Cs₆O₂ClBr (Cmmm, No. 65) / WC / volume: 35.0 Å³ per atom
Mo₃Ru₃Ga₂ (R3m, No. 160) / r2SCAN / volume: 14.4 Å³ per atom
PdPt₃Se₈ (R3̄, No. 148) / HSE06 / volume: 19.7 Å³ per atom
Au₇Ni₂ (P3̄1m, No. 162), uniaxial strain ε = -1% along [11̄00] / SevenNet-l3i5 (machine-learned potential) / volume: 17.0 Å³ per atom
Co₃PdNi₄ (C2/m, No. 12), at 5 gigapascals / PET-OMat-S (machine-learned potential) / volume: 11.1 Å³ per atom
Co2TiCu2 (R-3m) / SevenNet-0 (machine-learned potential) / volume: 12.5 Å³ per atom
HfZrO₄ (HZO) (Pm, No. 6) / MACE-MPA-0 (machine-learned potential) / volume: 11.6 Å³ per atom
FeRh₂Ga (P4/mmm, No. 123) / PBEsol / volume: 13.2 Å³ per atom
In₇GaAs₄Bi₄ (Pm, No. 6), uniaxial strain ε = -1% along [010] / PBEsol / volume: 32.0 Å³ per atom
V8Ta (I4/mmm) / PBEsol / volume: 13.5 Å³ per atom
AlHf₂NbO₈ (I4̄m2, No. 119) / PBEsol / volume: 12.0 Å³ per atom
CuInGeS4 (I-4) / PBEsol+D3 / volume: 21.1 Å³ per atom
Fe₂Pd₅Ni₃ (C2/m, No. 12) / MACE-MPA-0 (machine-learned potential) / volume: 13.6 Å³ per atom
ZnSiO₃ (zinc metasilicate) (Cmcm, No. 63) / r2SCAN / volume: 8.4 Å³ per atom [measured: ZnSiO3 (C2/c): volume = 11.05 Å³/atom (diffraction)]
HTT La₂NiO₄ / PBEsol / volume: 13.0 Å³ per atom [measured: volume = 13.52 Å³/atom (diffraction)]
TaAs (I41md) / PET-OMat-S (machine-learned potential) / volume: 17.6 Å³ per atom
Na3TaS4 (I-42m) / PBEsol / volume: 27.9 Å³ per atom
NaBrF₂ (R3̄m, No. 166), at 15 gigapascals / SCAN+rVV10 / volume: 13.7 Å³ per atom
KCd2F5 (Immm) / r2SCAN / volume: 14.7 Å³ per atom
Au₆CdBi (Pmm2, No. 25) / PET-MAD-S 1.6 (machine-learned potential) / volume: 19.5 Å³ per atom
Ca₂ZrSnS₆ (P2₁/c, No. 14) / PBEsol / volume: 21.6 Å³ per atom
Pt₂CoRu₅Al₈ (I4/mmm, No. 139), ε_biax = -2% in the (100) plane / r2SCAN / volume: 12.9 Å³ per atom
Li₂Ba₂SbBi (P6̄m2, No. 187) / r2SCAN / volume: 32.8 Å³ per atom
Rh3Sn4 (R-3m) / optB88-vdW / volume: 19.9 Å³ per atom
CoNi4Si10 (C2/m), -1% uniaxial strain along [001] / PET-OMat-S (machine-learned potential) / volume: 13.1 Å³ per atom
NiO (nickel(II) oxide) (R3m, No. 160) / rigid-ion Morse (force field) (remark: doubtful: it relaxed to a cell whose proportions differ from the given one's by over 8%) / volume: 11.9 Å³ per atom [measured: NiO (Fm-3m): volume = 9.11 Å³/atom (diffraction)]
Cd3HgSeTe3 (P3m1) / r2SCAN / volume: 33.5 Å³ per atom
ZrPd (P4/nmm, No. 129) / MS-PBEl / volume: 18.6 Å³ per atom
Y5Ga3 (P63/mcm) / r2SCAN / volume: 26.4 Å³ per atom [measured: Y5Ga3 (P4/ncc): volume = 25.85 Å³/atom (diffraction)]
Ag12Sn2BiAs (I4/mmm) / PBEsol / volume: 18.2 Å³ per atom
GaAl₂P₃ (P3m1, No. 156) / PET-OMat-S (machine-learned potential) / volume: 20.9 Å³ per atom
PuAl2 (Fd-3m) / HSE06 (remark: not the ground state) / volume: 20.0 Å³ per atom